Simulation summary

With BEEF-vdW, we obtain for ordered SrMn2Sn0.5Si1.5 (No. 38) a net magnetic moment μ of 0.78 Bohr magnetons per atom. With v2-sregTM, we obtain for FeNi5Au2N2 (I4/mmm) a net magnetic moment μ of 0.39 Bohr magnetons per atom. With PBEsol, we obtain for CoPt3 intermetallic (No. 12) (magnetic ordering: 90° spiral) a net magnetic moment μ of 0.00 Bohr magnetons per atom. Measurements on Co0.25Pt0.75 (Pm-3m) find a saturation moment per atom of 0.7 μB. Calculations on Hf4Mn (Ibam) (+1% biaxial strain in the (001) plane) with r2SCAN yield a net magnetic moment μ of 0.27 Bohr magnetons per atom. With r2SCAN, we obtain for calcite-type FeBO3 (under uniaxial strain of -2% in the [0001] direction) a net magnetic moment μ of 0.00 Bohr magnetons per atom. With LDA+U, we obtain for the strontium zirconium ruthenium oxide Sr2ZrRuO6 (No. 225) a net magnetic moment μ of 0.16 Bohr magnetons per atom. With optPBE-vdW, we obtain for CuFeAg2P2O8 (No. 81) a net magnetic moment μ of 0.31 Bohr magnetons per atom. Calculations on the samarium zinc germanide SmZn2Ge2 (No. 139) (with the lattice vectors of SmAg2Ge2) with r2SCAN yield a net magnetic moment μ of 1.20 Bohr magnetons per atom.